Computed values

When HfTaSi in Ima2 is calculated with PBEsol (remark: without LO-TO splitting), the highest Γ-point phonon frequency is 396 cm-1.

We ran r2SCAN on Pb2Sn2S3Se in R-3m, rhombohedral (-1.5% axial strain in the [0001] direction) (remark: without LO-TO splitting) and found that its highest Γ-point phonon frequency is 233 cm-1.

When In5P4Sb in I-4m2 (-1% biaxial strain in the (001) plane) is calculated with GFN1-xTB (tight binding) (remark: without LO-TO splitting), the highest Γ-point phonon frequency is 351 cm-1.

When Fe4HfSi3 in P4/mmm, tetragonal (-1% isotropic strain within the (001) plane) is calculated with HSE06 (remark: without LO-TO splitting), the highest Γ-point phonon frequency is 472 cm-1.

We ran r2SCAN on MgLuNO in P4/mmm, tetragonal (remark: without LO-TO splitting) and found that its highest Γ-point phonon frequency is 545 cm-1.

We ran r2SCAN on CaLiBi in I4/mmm, tetragonal (remark: without LO-TO splitting) and found that its highest Γ-point phonon frequency is 290 cm-1.

We ran r2SCAN on Ca3PI3 in Pm, monoclinic (with the lattice vectors of Cd3PI3) (remark: without LO-TO splitting) and found that its highest Γ-point phonon frequency is 332 cm-1.

We ran vdW-DF2 on RbFeF6 in R-3m, rhombohedral (remark: without LO-TO splitting) and found that its highest Γ-point phonon frequency is 620 cm-1.

We ran r²SCAN+D3(BJ) on ZrTaSnS6 in P3m1, trigonal (P = 1 GPa) (remark: without LO-TO splitting) and found that its highest Γ-point phonon frequency is 382 cm-1.

When Ga4AlP3As2 in R3m, rhombohedral (+3% biaxial strain in (10-10), no Poisson relaxation) is calculated with PBEsol (remark: without LO-TO splitting), the highest Γ-point phonon frequency is 397 cm-1.

We ran PBEsol on L10 NbIr (-1% axial strain in the [100] direction) (remark: without LO-TO splitting) and found that its highest Γ-point phonon frequency is 212 cm-1.

We ran PBEsol on BaHfSb2O8 in C2/m (remark: without LO-TO splitting) and found that its highest Γ-point phonon frequency is 832 cm-1.

Experiment gives unstrained Sb2O3 (Pccn) a highest zone-centre phonon of 683 cm⁻¹ (by Raman scattering). When antimony(III) oxide in P2_1/c, monoclinic (-3.6% isotropic strain within the (010) plane) is calculated with rVV10 (remark: without LO-TO splitting), the highest Γ-point phonon frequency is 602 cm-1.

When WPt3Zn2 in P4/mmm, tetragonal is calculated with r2SCAN (remark: without LO-TO splitting), the highest Γ-point phonon frequency is 205 cm-1.

When KAgZn3O4 in Cm, monoclinic is calculated with PBEsol (remark: without LO-TO splitting), the highest Γ-point phonon frequency is 580 cm-1.

We ran BEEF-vdW on CsCl-type RhIn in Pm-3m, cubic (-3% isotropic strain within the (001) plane) (remark: without LO-TO splitting) and found that its highest Γ-point phonon frequency is 174 cm-1.

We ran PET-MAD-S 1.6 (machine-learned potential) on BaCaAu2Bi2 in P-3m1 (on the lattice of BaCaAu2Sb2) (remark: without LO-TO splitting) and found that its highest Γ-point phonon frequency is 180 cm-1.

We ran PET-OMat-S (machine-learned potential) on Ga6NP5 in Pmm2, orthorhombic (remark: without LO-TO splitting) and found that its highest Γ-point phonon frequency is 538 cm-1.

When Zr6PtIn in Pm-3 is calculated with HSE06 (remark: without LO-TO splitting), the highest Γ-point phonon frequency is 249 cm-1.

We ran PBEsol on Sn3NO4F3 in R3, rhombohedral (P = 2.5 GPa) (remark: without LO-TO splitting) and found that its highest Γ-point phonon frequency is 1334 cm-1.

We ran PET-OMat-S (machine-learned potential) on HfV5 in Cmmm, orthorhombic (remark: without LO-TO splitting) and found that its highest Γ-point phonon frequency is 262 cm-1.

When LiBaSeH in P4/nmm, tetragonal is calculated with PBEsol (remark: without LO-TO splitting), the highest Γ-point phonon frequency is 644 cm-1.

We ran SevenNet-0 (machine-learned potential) on CaVB4 in P6/mmm, hexagonal (remark: without LO-TO splitting) and found that its highest Γ-point phonon frequency is 737 cm-1.

When PbCdSn2Sb4 in I-4, tetragonal (+1.6% biaxial strain in (001), no Poisson relaxation) is calculated with PBEsol (remark: without LO-TO splitting), the highest Γ-point phonon frequency is 160 cm-1.